Relaxed structures from a DFT study of Sc on Si's site in SiC (F-43m)

They can include metastable forms and reference structures, such as a clean host or a free molecule. Learned potentials proposed many of the starting structures, and made any amorphous part.

A periodic cell (C36ScSi35, charge +1), relaxed in HSE06:
72
Lattice="0 -4.3567 8.7134 8.7134 0 4.3567 -4.3567 8.7134 0" pbc="T T T"
C -1.09 3.262 1.088
C 1.287 1.272 1.284
Si 2.232 -0.042 2.228
Si -0.027 2.225 2.235
Si -2.191 4.358 2.186
Si 2.183 4.363 2.184
Si 0.001 6.513 2.18
C 1.092 -1.1 3.27
C -1.093 1.089 3.263
C 3.292 1.095 3.291
C 1.105 3.286 3.287
C -1.089 5.433 3.269
C 3.264 5.446 3.271
C 1.087 7.611 3.271
Si 0.011 0.012 4.34
Si 4.368 -0.011 4.368
Si 2.185 2.181 4.368
Si 6.473 2.229 4.382
Si -0.002 4.353 4.366
Si 4.341 4.371 4.369
Si -2.173 6.521 4.357
Si 2.171 6.515 4.376
C 3.27 -1.099 5.443
C 1.094 1.084 5.44
C -1.077 3.251 5.427
C -3.267 5.431 5.443
C 1.076 5.426 5.449
C 5.445 1.086 5.453
C 3.267 3.266 5.453
C 5.444 5.44 5.451
C 3.188 7.543 5.53
Si 0.023 -2.133 6.465
Si 2.187 0.001 6.523
Si 0.001 2.166 6.532
Si 4.351 2.178 6.542
Si -2.167 4.326 6.517
Si 2.173 4.349 6.542
Si 0.003 6.525 6.527
Si 4.344 6.516 6.546
Si 6.52 -0.019 6.551
C -3.186 3.178 7.549
C 1.094 -1.102 7.616
C 5.421 -1.098 7.629
C -1.073 1.062 7.622
C 3.265 1.082 7.622
C 1.083 3.254 7.625
C 5.444 3.26 7.628
C -1.093 5.434 7.613
C 3.265 5.422 7.641
Sc -0.008 -4.244 8.704
Si 6.527 -2.185 8.697
Si 2.237 -2.139 8.68
Si 0.007 -0.008 8.71
Si 4.361 0.003 8.707
Si -2.171 2.151 8.705
Si 2.174 2.164 8.71
Si 6.529 2.174 8.715
Si -0.015 4.337 8.699
Si 4.35 4.341 8.718
C 5.416 -3.263 9.777
C 3.283 -1.069 9.812
C 7.611 -1.068 9.765
C 1.089 1.074 9.802
C 5.442 1.075 9.786
C -1.086 3.25 9.803
C 3.265 3.248 9.806
Si 2.122 4.315 10.838
Si 4.354 -2.176 10.89
Si 6.535 0.008 10.882
Si 4.368 2.157 10.889
C 7.418 -3.074 11.776
C 5.42 -1.063 11.968

A periodic cell (C36ScSi35, charge +1), relaxed in DD-RSH-CAM with forces of up to 0.10 eV/Å left:
72
Lattice="0 -4.3567 8.7134 8.7134 0 4.3567 -4.3567 8.7134 0" pbc="T T T"
C -1.09 3.262 1.088
C 1.287 1.272 1.284
Si 2.233 -0.041 2.229
Si -0.027 2.225 2.235
Si -2.191 4.358 2.186
Si 2.183 4.363 2.184
Si 0.001 6.513 2.18
C 1.092 -1.1 3.27
C -1.093 1.089 3.263
C 3.292 1.095 3.291
C 1.105 3.286 3.288
C -1.089 5.433 3.269
C 3.264 5.447 3.272
C 1.087 7.611 3.272
Si 0.011 0.012 4.34
Si 4.368 -0.01 4.368
Si 2.185 2.181 4.368
Si 6.472 2.229 4.382
Si -0.002 4.353 4.366
Si 4.341 4.371 4.369
Si -2.173 6.522 4.357
Si 2.171 6.515 4.376
C 3.27 -1.099 5.443
C 1.094 1.084 5.44
C -1.077 3.251 5.426
C -3.267 5.43 5.443
C 1.076 5.425 5.449
C 5.445 1.085 5.453
C 3.267 3.266 5.453
C 5.444 5.44 5.45
C 3.188 7.543 5.53
Si 0.024 -2.133 6.465
Si 2.187 0.001 6.523
Si 0.001 2.166 6.531
Si 4.351 2.178 6.542
Si -2.167 4.325 6.517
Si 2.173 4.349 6.542
Si 0.003 6.525 6.527
Si 4.344 6.516 6.547
Si 6.52 -0.019 6.551
C -3.186 3.178 7.549
C 1.094 -1.102 7.616
C 5.42 -1.098 7.63
C -1.073 1.062 7.622
C 3.265 1.082 7.622
C 1.083 3.254 7.625
C 5.444 3.26 7.628
C -1.093 5.434 7.613
C 3.265 5.422 7.641
Sc -0.008 -4.242 8.704
Si 6.527 -2.185 8.697
Si 2.238 -2.139 8.68
Si 0.007 -0.008 8.71
Si 4.36 0.002 8.707
Si -2.171 2.151 8.704
Si 2.174 2.164 8.71
Si 6.529 2.174 8.715
Si -0.015 4.338 8.699
Si 4.349 4.341 8.718
C 5.415 -3.263 9.777
C 3.283 -1.069 9.812
C 7.611 -1.068 9.765
C 1.089 1.074 9.803
C 5.442 1.075 9.786
C -1.086 3.25 9.803
C 3.265 3.248 9.807
Si 2.122 4.315 10.837
Si 4.354 -2.176 10.89
Si 6.535 0.008 10.882
Si 4.368 2.156 10.889
C 7.418 -3.074 11.776
C 5.42 -1.063 11.967
